At the HSE03 level, Au2RhZn3 (P4/mmm, tetragonal) shows a calculated band gap of 0.00 eV. At the HISS level, a (110)-oriented surface of LiO6Si2V pyroxene (12.5 Å thin film) shows a calculated band gap of 3.94 eV. According to DFT-HSE06, BrCl5PdTl2 (I4mm, tetragonal) has a calculated band gap of 2.00 eV. According to vdW-DF3-opt1, Re3S6Se4W2 (Cm, monoclinic) has a calculated band gap of 0.00 eV. According to DFT-HSE06, Ag2BaS2SiTe2 (C2, monoclinic) has a calculated band gap of 1.72 eV. At the HSE12s level, a (100)-oriented surface of Al4CoGd2Ge2 (I4/mmm, tetragonal) (4.1 Å thin film) shows a calculated band gap of 0.00 eV. According to DFT-PBEsol, Co2Te2Y7 (Imm2, orthorhombic) has a calculated band gap of 0.00 eV. According to HSE03, Se3S5 (P1) has a calculated band gap of 2.22 eV. According to DFT-PBEsol, a (100)-oriented surface of CeOsSi3 (I4mm, tetragonal) (8.3 Å thin film) has a calculated band gap of 0.00 eV. At the DFT-HSE06 level, Au3TaSe3S (R3m) shows a calculated band gap of 1.25 eV. At the DFT-PBEsol level, a (11-20)-oriented surface of LiNbO3-type MgO3Sn (10.5 Å thin film) shows a calculated band gap of 1.16 eV. As measured, MgO3Sn (phase not stated) has an optical gap of 3.38 eV (film, direct allowed, spray-deposited from 1:1 Mg:Sn solution, annealed at 500 C, Tauc plot). According to DFT (LDA), GePdS2Te (C2/m, monoclinic) has a calculated band gap of 0.75 eV. At the r²SCAN+rVV10 level, the (101) surface of Nb5Cr4Fe (P4/mmm) (6.0 Å film) shows a calculated band gap of 0.00 eV. According to DFT (LDA), the (10-10) surface of MgAu2Ga (P63/mmc) (3.8 Å film) has a calculated band gap of 0.00 eV. At the DD-PBE0 level, pyrite-type MgO2 shows a calculated band gap of 8.38 eV. Measurements on MgO2 (Pa-3) find an optical gap of 4.41 eV (nanostructure, UV-Vis absorption). According to DFT-HSE06, a (10-11)-oriented surface of AlTi3 (P6_3/mmc, hexagonal) (13.5 Å thin film) has a calculated band gap of 0.00 eV. Experiment gives bulk AlTi3 (P63/mmc) a band gap of 0 eV (metallic, no gap).